Computed values

Formula, Symmetry, System, Theory, Remark, Result, lab value
Au2CdGeS4, Pmn21, +1.6% biaxial strain in the (100) plane, r²SCAN, -, maximum distance from Cd to its first-shell neighbors 3.018 Å; lattice strain Δd/d_0 of the (100) planes -0.984 %, -
CsZn4P2As, P4/mmm, -, PET-OMat-S (machine-learned potential), -, VRH shear modulus G 22.57 GPa; aggregate Young's modulus Y (VRH) 56.80 GPa; single-crystal elastic constant C11 97.51 GPa; single-crystal elastic constant C12 9.62 GPa; single-crystal elastic constant C13 20.75 GPa; single-crystal elastic constant C33 60.36 GPa, -
o-silicon phosphide, -, -, HSE06+D3(BJ), -, calculated band gap 1.86 eV, band gap 1.71 eV
Hf2PtNiSi2, "R3m, no. 160", -, WC, doubtful: it includes the strain energy of another functional's geometry, formation energy from the elements -0.92 eV/atom, -
delafossite copper gallium oxide, -, -0.75% uniaxial strain parallel to [11-20], HSE, -, average transverse strain 0.168 %, -
Mg2SiGeO6, "P1, no. 1", +0.75% uniaxial strain parallel to [001], r²SCAN, -, a-axis lattice constant 2.891 Å; unit-cell parameter b 5.883 Å; c 6.574 Å; ρ 3.824 g/cm3; mean nearest-neighbour distance 1.769 Å; shortest center-to-vertex distance in the Mg coordination polyhedron 1.822 Å, -
MoOBr2 (molybdenum oxydibromide), "C2/m, no. 12", (100) plane strained biaxially by +2.4%, r²SCAN+rVV10, -, volume per atom 22.0 Å^3/atom, -
Sn2GeSe3, "C2/m, no. 12", "ordered, space group C2/m", HSE, doubtful: it includes the strain energy of another functional's geometry, total-energy difference E − E(ordered Immm) -0.020 meV per atom, -
CoSb2-type iridium pernitride, -, (100) plane strained biaxially by -1.5%, HSE, -, average electron effective mass 1.60 m_0, -
B2ClBr5, "Pm, no. 6", -, HSE06+D3, -, volume per atom 34.0 Å^3/atom, -
Nb3Au2, "I4/mmm, no. 139", -, GGA-PBEsol, -, electronic density of states near the Fermi level (within about 0.2 eV) 0.677 states/eV per atom, -
CrCo2Se4, C2/m, -, SevenNet-l3i5 (machine-learned potential), -, volume per atom 17.5 Å^3/atom, -
La2CoSiGe, "Cm, no. 8", -, N12, -, electronic density of states near the Fermi level (within about 0.2 eV) 0.852 states/eV per atom, -
C8H18N2Te4, C2/m, at 2 GPa, r²SCAN+D3(BJ), without LO-TO splitting, top zone-centre optical mode 3143 1/cm, -
2H-tungsten ditelluride, -, under an applied pressure of 3 GPa, TM, -, median energy of optical excitations 3.398 eV, -
C8H10FNO, "P-1, no. 2", -, evGW@r²SCAN, -, calculated band gap 6.45 eV, -
SnS2, R-3m, +1% biaxial strain in the (10-10) plane, vdW-DF, -, average electron effective mass 0.59 m_0, -
Fe2Pd3Ni3, "Pmmm, no. 47", -, HSE, doubtful: it relaxed to a cell whose proportions differ from the given one's by over 8%, volume per atom 13.4 Å^3/atom, -
BaLa2O4, "Cmcm, no. 63", +0.75% uniaxial strain parallel to [100], GGA-PBEsol, doubtful, direction-averaged hole mass m_h (harmonic mean) 1.723 m_0, -
Au4AgSn, "Cmmm, no. 65", -, GGA-PBEsol, -, formation energy from the elements -0.06 eV/atom, -
MgSc4Al5, P4/mmm, +3% biaxial strain in the (001) plane, GGA-PBEsol, -, electronic density of states near the Fermi level (within about 0.2 eV) 0.621 states/eV per atom; strain energy per atom 6.108 meV per atom; half-trace of the in-plane stress tensor (compression negative) 1.269 GPa, -
L12 TaCo3, -, +1.5% uniaxial strain parallel to [111], r²SCAN, -, a-axis lattice constant 3.613 Å; ρ 12.60 g/cm3; mean nearest-neighbour distance 2.539 Å; shortest center-to-vertex distance in the Ta coordination polyhedron 2.539 Å; maximum distance from Ta to its first-shell neighbors 2.570 Å; average transverse strain -0.307 %, "unstrained TaCo3 (α, Cu3Au type, Pm-3m): a = 3.647 Å (metastable phase, X-ray diffraction), density 12.25 g/cm³ (X-ray density, metastable phase, X-ray diffraction)"
TiSnPtSe6, "R3, no. 146", -, HSE06+D3(BJ), -, calculated band gap 0.78 eV, -
MgAg5Zn2, "I4/mmm, no. 139", -, GGA-PBEsol, -, volume per atom 16.1 Å^3/atom, -